Computed values

r2SCAN+SOC run on WNbB₂ (Pmc2₁, orthorhombic) finished: average volume per atom = 10.8 Å³/atom
optB88-vdW run on SnGeO₄ (I4₁md, tetragonal) finished: average volume per atom = 11.3 Å³/atom
r²SCAN run on Li₂GeS₃ (Cc, monoclinic) finished: average volume per atom = 20.3 Å³/atom
LDA run on CuZr₂H₂ (I4/mmm, tetragonal) finished: average volume per atom = 11.8 Å³/atom
MS-PBEl run on InAsO₄ (Cmcm, orthorhombic) finished: average volume per atom = 13.7 Å³/atom
r2SCAN+rVV10 run on Ta₂SrO₆ (C2/m, monoclinic) finished: average volume per atom = 14.5 Å³/atom [measured: Ta2SrO6 (Pnma): volume 13.12 Å³/atom (diffraction)]
r²SCAN run on Cu2O (Pn-3m), +1.5% biaxial strain in the (111) plane finished: average volume per atom = 12.9 Å³/atom [measured: unstrained Cu2O (Pn-3m): volume 12.97 Å³/atom (diffraction)]
GGA-PBEsol run on ZnSc₂Mg (Cmmm, orthorhombic) finished: average volume per atom = 20.4 Å³/atom
LDA run on Al₃Ga₂InSb₆ (P3m1, trigonal), under 3 GPa pressure finished: average volume per atom = 28.0 Å³/atom
r2SCAN+D3(BJ) run on Sn2TiS2Se4 (P-3m1), +3% biaxial strain in the (0001) plane finished: average volume per atom = 24.8 Å³/atom
GGA-PBEsol run on BeZnSeTe (P3m1), at 1.5 GPa finished: average volume per atom = 21.7 Å³/atom
WC run on rock-salt HfC (Fm3̄m, cubic), (111) plane strained biaxially by +3% finished: average volume per atom = 12.9 Å³/atom